DFT results

* CdAlSbSe (space group R3m, No. 160): TASK hole mass (harmonic mean over directions) 0.257 m_e
* ZrNiCuAl (space group P6_3mc, No. 186): PET-OMat-S (machine-learned potential) (remark: without LO-TO splitting) highest zone-center phonon 326 cm-1
* CS14 (space group R-3m, No. 166), pressure: 6 GPa: r2SCAN+D3(BJ) volume 20 Å³/atom [experiment: CS14 (R-3m) at ambient pressure: volume = 25.30 Å³/atom (diffraction)]
* BaRh2GeAs (space group I4mm, No. 107): HISS+SOC computed band gap 0.0 eV
* AsTeCl (space group P6_3mc, No. 186): PET-MAD-S 1.6+D3(BJ) (machine-learned potential) shear modulus (Hill average) 18.66 GPa, Young's modulus (Hill average) 46.06 GPa, elastic constant C11 65.65 GPa, elastic constant C12 22.86 GPa, elastic constant C13 15.02 GPa, elastic constant C33 36.60 GPa
* tetragonal copper mercury iodide: rMS-RPBEl computed smallest direct gap 0.800 eV [experiment: Cu2HgI4 (I-42m): band gap = 1.96 eV (film, optical measurement)]
* Na2SrGeI6 (space group R3, No. 146), lattice parameters set to Na2SrSnI6 values: DFT-PBEsol static dielectric constant 13
* AuAsS (space group Pnma, No. 62): DFT-PBEsol formation energy 0.0 eV/atom
* Ta2W2Mo (space group I4mm): EAM (force field) volume 17 Å³/atom
* MoRh2 (space group Immm, No. 71): DFT-PBEsol density of states within about 0.2 eV of the Fermi level 1.070 states/eV per atom, mean Fermi velocity 3.871 10⁵ m/s, shear modulus (Hill average) 138.6 GPa, Young's modulus (Hill average) 359.8 GPa, Drude plasma energy (mean over directions) 6.620 eV, resistivity times mean free path, ρλ (mean over directions) 5.855 10⁻¹⁶ Ω m²
* MgCdHg2Te4 (space group P-42m): DFT-r2SCAN hole mass (harmonic mean over directions) 0.165 m_e, highest zone-centre vibration of the computed cell 244.2 cm⁻¹, energy of mixing from MgCd3Te4 and MgHg3Te4 in the P-43m structure 1.644 meV/atom
* In2Al3N5 (space group R3m), at 5 GPa: DFT-r2SCAN (remark: without LO-TO splitting) highest zone-center phonon 874 cm-1
* Fr2BaSrF6 (space group Fm-3m): DFT-r2SCAN lowest optical phonon at the zone centre (negative if imaginary) -64.59 cm⁻¹
* In3IrAu2 (space group P4/mmm, No. 123): DFT-PBEsol density of states within about 0.2 eV of the Fermi level 0.362 states/eV per atom, elastic constant C11 147.1 GPa, elastic constant C12 104.3 GPa, elastic constant C13 113.5 GPa, elastic constant C33 134.7 GPa, elastic constant C44 -13.96 GPa
* In3Al2P4Sb (space group R3m): PET-OMat-S (machine-learned potential) elastic constant C44 23.91 GPa, Poisson's ratio (Hill average) 0.298, Vickers hardness (empirical estimate) 4.086 GPa, longitudinal speed of sound in a polycrystal 4.754 km/s, transverse speed of sound in a polycrystal 2.549 km/s, elastic Debye temperature 287.3 K
* SrGa4O7 (space group C2/c, No. 15), uniaxial [001] strain of +1.6%, laterally clamped: r2SCAN+D4 energy relative to the unstrained cell 2.066 meV/atom, uniaxial stress, positive in tension 2.926 GPa